Computed values

orthorhombic B$_3$Co$_2$Mn (Cmcm) by r2SCAN meta-GGA → ΔE$_f$ -0.3 eV per atom
orthorhombic CaCuSn (Pnma), nonmagnetic calculation by DFT (PBE) → ΔE$_f$ -0.5 eV per atom
Cs2SrH4 (I4/mmm) by r2SCAN meta-GGA → volume 26 A^3/atom
orthorhombic GaH$_2$Rb (Cmcm) by an optimally tuned hybrid (PBE-based) → tuned SR EXX fraction 38.1 %, ⟨r²⟩ − ⟨r⟩² of the Wannier function used for tuning 5.14 Å²
NaBeBP2 (I-4m2) by DD-r2SCANH → calculated E$_{gap}$ 1.1 eV
antiperovskite CuMn$_3$N (Pm$\bar{3}$m) by r2SCAN meta-GGA → ΔE$_f$ -0.3 eV per atom
CrSi2O5(OH) (C2) by r2SCAN+U → ΔE$_f$ -2.6 eV per atom
monoclinic F$_4$LiMn (P2$_1$/c) by HSE06+D3 → ΔE$_f$ -2.9 eV per atom
trigonal FeSb$_2$V (P$\bar{3}$m1) by r2SCAN meta-GGA → ΔE$_f$ 0.0 eV per atom
trigonal Au$_2$CaLiP$_2$ (P$\bar{3}$m1) by r2SCAN meta-GGA → calculated density 7.23 g cm⁻³, E$_{coh}$ per atom 3.59 eV per atom, total density of states (TDOS) at E$_F$ 0.18 per eV per atom
cubic CaFe$_3$O$_{12}$Ti$_4$ (Im$\bar{3}$) by r2SCAN+U → calculated density 4.69 g cm⁻³, energy above the convex hull of competing phases 29 meV/atom
CsCl-type IrSc by r2SCAN meta-GGA → volume 17 A^3/atom [expt.: volume = 16.48 Å³/atom (diffraction)]